First-principles data

[r²SCAN] SrZrSi2O7 (C2), (001)-plane biaxial strain: -1%: static dielectric constant = 11.1
[GGA-PBEsol] YBiO2S (P3m1): static dielectric constant = 27.5
[GGA-PBEsol] NaYO2 (P63/mmc), -2% uniaxial strain along [11-20]: static dielectric constant = 14.5
[r2SCAN+D4] ordered Al0.5In0.5O (I4mm), uniaxial strain ∥ [110]: +1%: static dielectric constant = 9.3
[r²SCAN] ordered Zn0.5Mg0.5Se0.25Te0.75 (R3m): static dielectric constant = 8.7
[r²SCAN] Na3Ba2CaP2Bi (Amm2) (remark: doubtful): static dielectric constant = 23.8
[GGA-PBEsol] MgNa2SnSSe3 (Cm) (remark: doubtful): static dielectric constant = 7.2
[GGA-PBEsol] Be4SO3 (Amm2): static dielectric constant = 9.1
[GGA-PBEsol] YSeCl (F-43m): static dielectric constant = 17.8
[r²SCAN] alpha-cristobalite germania (P4_12_12), (110)-plane biaxial strain: +3%: static dielectric constant = 5.2 [experimental value: unstrained GeO2 (P42/mnm): static permittivity = 14.5 (single crystal, in the basal plane, infrared reflectance)]
[GGA-PBEsol] NaLiRaSnSe4 (I-4), +1.2% uniaxial strain along [001]: static dielectric constant = 10.7
[GGA-PBEsol] ordered Ga0.5Al0.5P (Cm): static dielectric constant = 11.5